- CoSnF7 (Cmcm), pH: 7: a Pourbaix diagram (r2SCAN+U, with tabulated energies of ions and oxides) driving force to decompose in water at pH 7 and 1.23 V 0.60 eV per atom, share of its atoms other than O and H that dissolve or leave as gas at pH 7 and 1.23 V 78 %, volume of the solids with oxygen that it turns into at pH 7 and 1.23 V, over its own 0.6
- VFe2B2 (Pmmn), pH: 7: a Pourbaix diagram (r2SCAN, with tabulated energies of ions and oxides) driving force to decompose in water at pH 7 and 1.23 V 5.27 eV per atom, share of its atoms other than O and H that dissolve or leave as gas at pH 7 and 1.23 V 60 %, volume of the solids with oxygen that it turns into at pH 7 and 1.23 V, over its own 1.1
- FeNiSi2 (P2_1), pH: 7: a Pourbaix diagram (r2SCAN, with tabulated energies of ions and oxides) driving force to decompose in water at pH 7 and 1.23 V 5.69 eV per atom, share of its atoms other than O and H that dissolve or leave as gas at pH 7 and 1.23 V 62 %, volume of the solids with oxygen that it turns into at pH 7 and 1.23 V, over its own 0.8
- KCoO2 (I-42d), pH: 7: a Pourbaix diagram (r2SCAN+U, with tabulated energies of ions and oxides) driving force to decompose in water at pH 7 and 1.23 V 0.40 eV per atom, share of its atoms other than O and H that dissolve or leave as gas at pH 7 and 1.23 V 50 %, volume of the solids with oxygen that it turns into at pH 7 and 1.23 V, over its own 0.5
- Fe5Cl12 (P2/m), pH: 7: a Pourbaix diagram (r2SCAN+U+rVV10, with tabulated energies of ions and oxides) driving force to decompose in water at pH 7 and 1.23 V 0.79 eV per atom, share of its atoms other than O and H that dissolve or leave as gas at pH 7 and 1.23 V 71 %, volume of the solids with oxygen that it turns into at pH 7 and 1.23 V, over its own 0.3
- Ag2CO3 (P1), pH: 7: a Pourbaix diagram (r2SCAN+D4, with tabulated energies of ions and oxides) driving force to decompose in water at pH 7 and 1.23 V 0.12 eV per atom, share of its atoms other than O and H that dissolve or leave as gas at pH 7 and 1.23 V 100 %, volume of the solids with oxygen that it turns into at pH 7 and 1.23 V, over its own 0.0
- La2PdH3O2 (C2/m), pH: 7: a Pourbaix diagram (r2SCAN, with tabulated energies of ions and oxides) driving force to decompose in water at pH 7 and 1.23 V 1.36 eV per atom, share of its atoms other than O and H that dissolve or leave as gas at pH 7 and 1.23 V 67 %, volume of the solids with oxygen that it turns into at pH 7 and 1.23 V, over its own 0.2
- Ag2Mn3O8 (C2), pH: 7: a Pourbaix diagram (r2SCAN+U, with tabulated energies of ions and oxides) driving force to decompose in water at pH 7 and 1.23 V 0.04 eV per atom, share of its atoms other than O and H that dissolve or leave as gas at pH 7 and 1.23 V 40 %, volume of the solids with oxygen that it turns into at pH 7 and 1.23 V, over its own 0.6
- spinel CoFe2O4 (Fd-3m), pH: 7: a Pourbaix diagram (r2SCAN+U, with tabulated energies of ions and oxides) driving force to decompose in water at pH 7 and 1.23 V 0.06 eV per atom, share of its atoms other than O and H that dissolve or leave as gas at pH 7 and 1.23 V 0.0 %, volume of the solids with oxygen that it turns into at pH 7 and 1.23 V, over its own 1.1
- YMn4Ga2Ge2 (I4/mmm), pH: 7: a Pourbaix diagram (r2SCAN+rVV10, with tabulated energies of ions and oxides) driving force to decompose in water at pH 7 and 1.23 V 5.23 eV per atom, share of its atoms other than O and H that dissolve or leave as gas at pH 7 and 1.23 V 22 %, volume of the solids with oxygen that it turns into at pH 7 and 1.23 V, over its own 1.4
- Na4Fe5O10 (P1), pH: 7: a Pourbaix diagram (r2SCAN+U, with tabulated energies of ions and oxides) driving force to decompose in water at pH 7 and 1.23 V 0.27 eV per atom, share of its atoms other than O and H that dissolve or leave as gas at pH 7 and 1.23 V 44 %, volume of the solids with oxygen that it turns into at pH 7 and 1.23 V, over its own 0.6
- LaCuS2 (P21/c), pH: 7: a Pourbaix diagram (r2SCAN, with tabulated energies of ions and oxides) driving force to decompose in water at pH 7 and 1.23 V 4.34 eV per atom, share of its atoms other than O and H that dissolve or leave as gas at pH 7 and 1.23 V 75 %, volume of the solids with oxygen that it turns into at pH 7 and 1.23 V, over its own 0.3
- TlNbO3 (Ima2), pH: 7: a Pourbaix diagram (r2SCAN, with tabulated energies of ions and oxides) driving force to decompose in water at pH 7 and 1.23 V 0.12 eV per atom, share of its atoms other than O and H that dissolve or leave as gas at pH 7 and 1.23 V 0.0 %, volume of the solids with oxygen that it turns into at pH 7 and 1.23 V, over its own 1.0
- Er2NiSb2 (R3m), pH: 7: a Pourbaix diagram (r2SCAN, with tabulated energies of ions and oxides) driving force to decompose in water at pH 7 and 1.23 V 5.28 eV per atom, share of its atoms other than O and H that dissolve or leave as gas at pH 7 and 1.23 V 20 %, volume of the solids with oxygen that it turns into at pH 7 and 1.23 V, over its own 1.2
- double perovskite Sr2FeWO6, pH: 7: a Pourbaix diagram (r2SCAN+U, with tabulated energies of ions and oxides) driving force to decompose in water at pH 7 and 1.23 V 0.26 eV per atom, share of its atoms other than O and H that dissolve or leave as gas at pH 7 and 1.23 V 75 %, volume of the solids with oxygen that it turns into at pH 7 and 1.23 V, over its own 0.2
- Cu5O2(SeO3)2Cl2 (P-1), pH: 7: a Pourbaix diagram (r2SCAN+rVV10, with tabulated energies of ions and oxides) driving force to decompose in water at pH 7 and 1.23 V 0.21 eV per atom, share of its atoms other than O and H that dissolve or leave as gas at pH 7 and 1.23 V 44 %, volume of the solids with oxygen that it turns into at pH 7 and 1.23 V, over its own 0.5
- Rh3Hg4Tl2 (I4/mcm), pH: 7: a Pourbaix diagram (r2SCAN, with tabulated energies of ions and oxides) driving force to decompose in water at pH 7 and 1.23 V 1.41 eV per atom, share of its atoms other than O and H that dissolve or leave as gas at pH 7 and 1.23 V 44 %, volume of the solids with oxygen that it turns into at pH 7 and 1.23 V, over its own 0.9
- Ba2ZrReO6 (Fm-3m), pH: 7: a Pourbaix diagram (r2SCAN, with tabulated energies of ions and oxides) driving force to decompose in water at pH 7 and 1.23 V 0.52 eV per atom, share of its atoms other than O and H that dissolve or leave as gas at pH 7 and 1.23 V 75 %, volume of the solids with oxygen that it turns into at pH 7 and 1.23 V, over its own 0.3
- MgGeO2(OH)2 (P2_1/c), pH: 7: a Pourbaix diagram (r2SCAN+rVV10, with tabulated energies of ions and oxides) driving force to decompose in water at pH 7 and 1.23 V 0.07 eV per atom, share of its atoms other than O and H that dissolve or leave as gas at pH 7 and 1.23 V 100 %, volume of the solids with oxygen that it turns into at pH 7 and 1.23 V, over its own 0.0